Computed values

| crystal | symmetry | case | functional | remark | result | measured |
|---|---|---|---|---|---|---|
| rhombohedral Nb5TiB3 | R3 | - | PET-OMat-S (machine-learned potential) | - | volume per atom 14.7 Å³/atom | - |
| cubic GaNiPtRh | F-43m | (110)-plane biaxial strain: +2.25%, cell clamped out of plane | DFT (LDA) | - | local orbital moment on the most magnetic species 0.045 μB; total energy per atom referenced to zero strain 20.93 meV per atom; half-trace of the in-plane stress tensor (compression negative) 10.89 GPa | - |
| tetragonal MnTl2SiS4 | I-42m | cell parameters taken from Tl2MnSiSe4 | r²SCAN+rVV10 | - | highest spin magnetic moment among all atomic sites 4.442 μB | - |
| trigonal Al4CuAg2Ir | P3m1 | biaxially strained by +1% in the (0001) plane | DFT-HSE06 | - | electronic density of states near the Fermi level (within about 0.2 eV) 0.190 states/eV per atom | - |
| tetragonal AlSnIr2Fe2Ti2 | P-4m2 | -3% [110] uniaxial strain | DFT-r2SCAN | - | volume per atom 14.0 Å³/atom | - |
| tetragonal NiMn7N2 | P4/mmm | - | DFT-PBEsol | doubtful | volume per atom 10.3 Å³/atom | - |
| tetragonal ordered Zr0.2Ti0.8N | I4/mmm | - | DFT-r2SCAN | - | ΔH_f -1.90 eV per atom | - |
| orthorhombic ScB2C | Pmma | - | DFT-PBEsol | - | electronic density of states near the Fermi level (within about 0.2 eV) 0.259 states/eV per atom | - |
| monoclinic RhGeS | P2_1/c | - | DFT-r2SCAN | - | ΔH_f -0.58 eV per atom | - |
| Ca6SO2Cl6 | P-31m | - | r²SCAN+D3(BJ) | - | ΔH_f -2.77 eV per atom | - |
| NbVO4 | Pmn21 | - | DFT-r2SCAN | - | magnetization M 0.33 μB/atom | - |
| orthorhombic PtNO2F6 | Cmmm | - | rev-vdW-DF2 | - | magnetization M 0.10 μB/atom | - |
| HgZn4S2Te3 | R3m | +0.5% biaxial strain in the (0001) plane | DFT-HSE06 | - | calculated E_gap 0.32 eV | - |
| tetragonal Ni2CaSrO4 | I4/mmm | - | PET-OMat-S (machine-learned potential) | without LO-TO splitting | maximum zone-center phonon frequency (no LO-TO splitting) 589 cm^-1 | - |
| orthorhombic Bi4Sc5Se | Immm | - | DFT-r2SCAN | - | volume per atom 25.9 Å³/atom | - |
| HfMn2As2 | I4/mmm | - | DFT-r2SCAN | - | electronic density of states near the Fermi level (within about 0.2 eV) 0.747 states/eV per atom; Hill-averaged shear modulus G_H 60.12 GPa; Young's modulus E in the Hill approximation 162.3 GPa; elastic constant C11 259.3 GPa; elastic constant C12 132.7 GPa; elastic constant C13 137.5 GPa | - |
| triclinic Mo2O2ICl7 | P1 | 2 GPa | DFT (LDA) | doubtful | hole effective mass (harmonic mean over directions) 2.267 m_e | - |
| monoclinic LaKSiSe2S2 | P2_1 | - | MACE-MPA-0 (machine-learned potential) | - | volume per atom 28.9 Å³/atom | - |
| rhombohedral Cu2AuLa | R3m | - | BLYP | - | electronic density of states near the Fermi level (within about 0.2 eV) 0.634 states/eV per atom; mean Fermi speed 4.376 10⁵ m/s; structural energy difference relative to the Amm2 form 27.03 meV per atom | - |
| tetragonal Bi3Ca7O2 | I4/mmm | biaxially strained by +2.4% in the (001) plane | DFT-HSE06 | doubtful | total energy per atom referenced to zero strain 5.995 meV per atom | - |
| monoclinic BiYK2S4 | P2/m | - | AM05 | - | ΔH_f -1.40 eV per atom | - |
| monoclinic Zn2Cd4S3Te3 | Cm | biaxially strained by +1% in the (001) plane | evGW0@r²SCAN | - | calculated E_gap 1.25 eV | - |
| monoclinic Ni7Co2Fe3 | C2 | (001)-plane biaxial strain: +2%, cell clamped out of plane | MEAM (force field) | - | total energy per atom referenced to zero strain 12.18 meV per atom; half-trace of the in-plane stress tensor (compression negative) 8.184 GPa | - |
| hexagonal zirconium monogermanide | P6_3/mmc | - | RPA@r²SCAN | - | ΔH_f -0.61 eV per atom | - |
| hexagonal InTi4O3 | P6_3/mmc | - | AM05 | - | electronic density of states near the Fermi level (within about 0.4 eV) 0.576 states/eV per atom | - |
| HgZnSeTe | Pmn21 | +0.5% uniaxial strain along [100] | DFT-r2SCAN | - | lattice constant a 4.320 Å; unit cell dimension b 8.751 Å; c 6.055 Å; density ρ 6.855 g/cm3; mean nearest-neighbor separation 2.569 Å; d_min(Hg–first shell) 2.687 Å | - |
| trigonal Mo2HfSe8 | P-3m1 | - | HSE06+D3 | - | mean nearest-neighbor separation 2.308 Å; lattice constant a 7.487 Å; average Se-site bond length (first coordination sphere) 2.294 Å | - |
| AlB2-type manganese diboride | P6/mmm | strained +3.38% in shear between [1-100] and [0001] | AM05 | - | electronic density of states near the Fermi level (within about 0.4 eV) 0.278 states/eV per atom; highest spin magnetic moment among all atomic sites 2.353 μB | unstrained MnB2 (P6/mmm): ordered moment 2.6 μB (powder, for Mn, neutron diffraction) |
| PdPbI6 | R-3m | -0.75% biaxial strain in the (0001) plane | DFT-r2SCAN | - | ε_⊥ (normal to the (0001) plane) 0.367 % | - |
| Cs2SnF6 | Fm-3m | - | DFT-r2SCAN | - | ΔH_f -3.00 eV per atom | - |
| cubic BiMnO3 | Pm-3m | - | DFT-PBEsol | - | calculated E_gap 0.00 eV | BiMnO3 (monoclinic distorted perovskite, C2/c): band gap 0.9 eV (powder, soft X-ray emission and absorption) |
| beta-silver gallium oxide | - | biaxially strained by +1% in the (100) plane | DFT-r2SCAN | - | maximum distance from Ga to its first-shell neighbors 1.855 Å; ε_⊥ (normal to the (100) plane) -1.637 % | - |